Calculated properties

Formula, Symmetry, Theory, Atomic volume [Å³/atom], experiment
Co2SbTe2, P63/mmc, r2SCAN+rVV10, 20.2, -
rhombohedral Sc4GeTe3, R-3m, r2SCAN+rVV10, 24.2, -
rhombohedral Zr4TiN5, R-3m, DFT-r2SCAN, 11.6, -
Ca3CdTe4, P-43m, DFT-r2SCAN, 42.0, -
Li2Mg2Ge5O13, P-1, DFT-r2SCAN, 12.5, -
hexagonal LiCaPb, P-6m2, DFT-r2SCAN, 25.7, "volume = 25.73 Å³/atom (293 K, diffraction)"
trigonal K2BaBi3O9, P-3m1, DFT-r2SCAN, 15.3, -
NaCa2N, R3m, DFT-r2SCAN, 26.9, -
orthorhombic HfNiP, Pnma, DFT-r2SCAN, 13.7, -
KZnSb, P63/mmc, DFT-r2SCAN, 31.2, volume = 31.24 Å³/atom (diffraction)
delafossite silver indium oxide, R-3m, r2SCAN+rVV10, 14.6, volume = 14.63 Å³/atom (diffraction)
tetragonal Zr2ZnSb3, P-4m2, DFT-r2SCAN, 22.6, -
rhombohedral Rb2AuCd, R3m, vdW-DF3-opt2, 44.8, -
Y3Ge3Si2, P-62m, DFT-r2SCAN, 20.9, -
tetragonal ErFe2Ge2, I4/mmm, DFT-r2SCAN, 16.4, -
trigonal Bi4In2S9, P-3c1, HSE06+D3, 24.6, -
rock-salt stannous telluride, Fm-3m, DFT-r2SCAN, 32.3, volume = 31.45 Å³/atom (diffraction)
δ′-dititanium nitride, -, DFT-r2SCAN, 12.6, volume = 12.58 Å³/atom (diffraction)
orthorhombic CsNiCrF6, Imma, r2SCAN+U, 15.2, -
orthorhombic Lu3HfAs4, Cmmm, DFT-r2SCAN, 21.8, -
orthorhombic PZT 20/80, Cmm2, r2SCAN+rVV10, 13.1, -
ThSi2-type YSi2, I41/amd, r2SCAN+rVV10, 19.1, YSi2 (P6/mmm): volume = 17.71 Å³/atom (diffraction)
tetragonal BaPd4Bi2, I4/mcm, DFT-r2SCAN, 22.5, -
scheelite-type BaWO4, I41/a, r2SCAN0, 16.7, -